CaCuP (P63/mmc): calculated and measured properties

Lattice constant a. Calculations give 3.979 Å with PBEsol, 3.948 Å with LDA, 4.013 Å with r2SCAN and 4.042 Å with PBE. Experiment gives 4.056 Å (powder XRD).

Lattice constant c. Calculations give 7.901 Å with r2SCAN, 7.933 Å with PBE, 7.69 Å with LDA and 7.796 Å with PBEsol. In the lab it is 7.811 Å (powder XRD), 7.803 Å (X-ray diffraction) and 7.805 Å (powder XRD).